First-principles data

monoclinic hafnium(IV) oxide (space group P2_1/c), nitrogen on the oxygen site (N_O) (3-fold site), with 12.5% nitrogen by HSE06@PBE → calculated largest energy gap near the Fermi level 2.443 eV, calculated highest occupied to lowest unoccupied eigenvalue gap 1.786 eV, total spin moment per cell 1 μ_B, max. atomic spin moment ms 0.258 μ_B [expt.: undoped HfO2 (monoclinic, P21/c): band gap = 5.8 eV]
manganese(II) pyrovanadate (space group C2/m) by PBE0 → calculated largest energy gap near the Fermi level 1.648 eV, calculated highest occupied to lowest unoccupied eigenvalue gap 1.648 eV, max. atomic spin moment ms 3.975 μ_B [expt.: band gap = 1.75 eV (beta, monoclinic thortveitite-like, powder, UV-vis diffuse reflectance); Mn2V2O7 (alpha, triclinic, P-1): ordered moment = 5.19 μB (single crystal, for Mn, 4 K, single-crystal neutron diffraction refinement)]